DFT results

According to rVV10, TaSiTe in P4/nmm has a volume of 22 Å³/atom.

At the TPSS level, LiZnP in F-43m shows a volume of 16 Å³/atom. Experimentally, it has a volume of 16.08 Å³/atom (diffraction).

At the DFT (LDA) level, orthorhombic Ba2Pd2SiGe5 in Amm2 shows a volume of 20 Å³/atom.

At the DFT-r2SCAN level, tetragonal NbNi in P4/mmm shows a volume of 14 Å³/atom.

At the DFT-r2SCAN level, Zr2Cu2GaAl in P-6m2 shows a volume of 17 Å³/atom.

At the mBEEF level, KCuF2 in R-3m shows a volume of 22 Å³/atom.

At the PET-OMAD-S (machine-learned potential) level, rhombohedral ordered Cd0.2Zn0.8Te in R3m shows a volume of 29 Å³/atom.

At the SevenNet-0 (machine-learned potential) level, cubic Cs2NaGaF6 in Fm-3m shows a volume of 17 Å³/atom.

According to rVV10, monoclinic MgSbO2F in P2_1/m (-2% uniaxial strain along [001]) has a volume of 14 Å³/atom.

According to PET-OMat-S (machine-learned potential), Zr4LiCu in Cmmm has a volume of 20 Å³/atom.

At the r²SCAN+D3(BJ)-ATM level, Cs2BiOF5 in I4mm shows a volume of 22 Å³/atom.

At the DFT-r2SCAN level, MgLa2Al7 in P-4m2 shows a volume of 22 Å³/atom.